| formula | symmetry | case | theory | remark | result | observed |
|---|---|---|---|---|---|---|
| RhAsTe | No. 29 | - | PET-OMAD-S+D3(BJ) (machine-learned potential) | - | lowest optical phonon frequency at Γ (imaginary shown as negative) 94.22 cm^-1 | - |
| galena (PbS) | Fm-3m | Ta substituting for Pb, 1 in 16 | r²SCAN | - | cell length a 5.938 Å; average of the 6 shortest interatomic distances from the doping site 2.550 Å; ΔV<sub>atom</sub>/V<sub>atom</sub> -1.851 % | - |
| silver copper sulfide (AgCuS) | No. 63 | - | DD-r2SCANH | - | calculated largest E<sub>g</sub> near the Fermi energy 0.968 eV; calculated highest occupied to lowest unoccupied eigenvalue gap 0.968 eV | AgCuS (room-temperature orthorhombic (beta), Cmc21): band gap 0.9 eV (optical diffuse reflectance) |
| NbW | Cmmm | (010) surface, 6.8 Å film | r²SCAN | - | calculated electronic band gap 0.00 eV | - |
| (001) Pt<sub>3</sub>RhNb surface | No. 63 | thickness t = 7.7 Å | r2SCAN+SOC | - | density of states within about 0.2 eV of the Fermi energy 0.801 states/eV per atom | - |
| Pb<sub>2</sub>CoLaSi | No. 42 | - | r2SCAN+rVV10 | - | calculated electronic band gap 0.00 eV | - |
| cubic barium disilicide | - | Zr-for-Ba substitution, site fraction 1/8 | HSE | doubtful | calculated largest E<sub>g</sub> near the Fermi energy 0.215 eV; calculated highest occupied to lowest unoccupied eigenvalue gap 0.215 eV | undoped BaSi2 (phase not stated): band gap 1.3 eV (approximate value) |
| Pt<sub>3</sub>HfY<sub>2</sub>Si<sub>4</sub> | No. 115 | neutral Hf self-interstitial, relative to the pure elements, supercell of 30 atoms | r2SCAN+SOC | doubtful: it includes the strain energy of another functional's geometry | energy of formation 3.21 eV | - |
| CuPt<sub>6</sub>Co<sub>5</sub> | - | (010) slab, ~11 Å slab cut parallel to {110} of the tetragonal parent structure, with Fe occupying the outermost Co sites | GGA-PBEsol | - | vacuum work function 5.20 eV | - |
| Zn<sub>4</sub>PdHf | No. 123 | neutral Pd-on-Zn antisite (8-fold site), 24-atom supercell | r²SCAN | - | mean outward relaxation of the nearest neighbours around the defect 0.045 Å; maximum displacement of a host atom from its unrelaxed position 0.140 Å | - |
| ZnInLaTeSe<sub>2</sub> | No. 6 | - | HSE | - | bulk modulus B<sub>0</sub> 19 GPa | - |
| Al<sub>2</sub>GaInO<sub>6</sub> | No. 160 | Ge-for-Ga substitution, site fraction 1/4 | PET-OMat-S+D3(BJ) (machine-learned potential) | - | substitution energy E<sub>sub</sub> 1.59 eV | - |